Computed values

According to DFT (r2SCAN), ThNi4Si [Cmmm] has a volume per atom of 13.9 Å^3/atom.
At the r²SCAN+U+rVV10 level, Cs3V2Br9 [P-3m1] shows a volume per atom of 31.9 Å^3/atom.
According to DFT-PBE, AsP [P2_13] has a volume per atom of 21.9 Å^3/atom.
According to DFT (r2SCAN), Er3NiAl2Si3 [Amm2] has a volume per atom of 17.9 Å^3/atom.
According to r²SCAN+rVV10, CsYMnSe3 [Cmcm] has a volume per atom of 30.2 Å^3/atom.
At the DFT (r2SCAN) level, LiBaF3 [P6_3/mmc] shows a volume per atom of 12.6 Å^3/atom.
At the r²SCAN+rVV10 level, GeH3AsO6 [P1] shows a volume per atom of 8.8 Å^3/atom.
According to DFT (r2SCAN), BaReO3 [Pn-3] has a volume per atom of 14.3 Å^3/atom.
At the DFT (r2SCAN) level, V6FeP [I4/mmm] shows a volume per atom of 12.6 Å^3/atom.
At the r²SCAN+rVV10 level, SiAs2 [P-4] shows a volume per atom of 21.8 Å^3/atom. As measured, SiAs2 (Pa-3) has a volume of 18.21 Å³/atom (diffraction).
At the DFT (r2SCAN) level, LuFe3Co2 [P6/mmm] shows a volume per atom of 14.0 Å^3/atom.
At the r²SCAN+rVV10 level, Ta4SiTe4 [Ibam] shows a volume per atom of 26.3 Å^3/atom. Experimentally, Ta4SiTe4 (Pbam) has a volume of 25.67 Å³/atom (diffraction).
At the DFT (r2SCAN) level, BaAu [Pnma] shows a volume per atom of 33.5 Å^3/atom. When it is measured, the volume is 32.83 Å³/atom (diffraction).
According to DFT (r2SCAN), LaEuAs [I4/mmm] has a volume per atom of 29.2 Å^3/atom.
According to r²SCAN+rVV10, Cd(OH)Cl·H2O [Cm] has a volume per atom of 11.9 Å^3/atom.
At the DFT (r2SCAN) level, KCaGeS3 [Cm] shows a volume per atom of 26.6 Å^3/atom.
According to DFT (r2SCAN), ReSiO4 [I4_1md] has a volume per atom of 9.6 Å^3/atom.
According to DFT (r2SCAN), TlGd4O4Br [P4_2/mmc] has a volume per atom of 19.9 Å^3/atom.
At the DFT (r2SCAN) level, LaZr2Zn9 [R-3m] shows a volume per atom of 17.1 Å^3/atom.
According to DFT (r2SCAN), La2Al3I15 [R32] has a volume per atom of 70.7 Å^3/atom.
At the r²SCAN+U level, LiFeSi2O6 [P-4] shows a volume per atom of 22.4 Å^3/atom. Experimentally, LiFeSi2O6 (C2/c) has a volume of 10.42 Å³/atom (diffraction).
According to DFT (r2SCAN), LiZn2BO4 [I-4] has a volume per atom of 9.3 Å^3/atom.
At the DFT (r2SCAN) level, Mo4N3 [I4/mmm] (without spin polarization) shows a volume per atom of 10.9 Å^3/atom.
At the DFT (r2SCAN) level, Sr2Rh4H13 [F-43m] shows a volume per atom of 9.1 Å^3/atom.
At the HSEsol level, Cu2MgS2 [P-3m1] shows a volume per atom of 15.2 Å^3/atom.
At the DFT (r2SCAN) level, Sr2BC2N2(CN) [P1] shows a volume per atom of 17.4 Å^3/atom.
At the DFT (r2SCAN) level, ScZr2NbAu2 [P4/mmm] shows a volume per atom of 19.8 Å^3/atom.
According to DFT-PBE, Cs2Cu2HfSe4 [P42/mcm] has a volume per atom of 29.5 Å^3/atom.
According to DFT-PBE, Ba(OCN)2 [P2_1/m] has a volume per atom of 16.7 Å^3/atom.
At the hybrid DFT (HSE06) level, Pb2ZnTeO6 [R-3] shows a volume per atom of 12.9 Å^3/atom.
According to r²SCAN+rVV10, CuNb2S4 [Pmc21] has a volume per atom of 18.1 Å^3/atom.
According to hybrid DFT (HSE06), Na2ThF6 [P321] has a volume per atom of 13.4 Å^3/atom.